PbO2 [C2/m] by SevenNet-0 (machine-learned potential) => volume per atom 15.6 A^3/atom [experiment: PbO2 (P42/mnm): volume = 13.88 Å³/atom (diffraction)]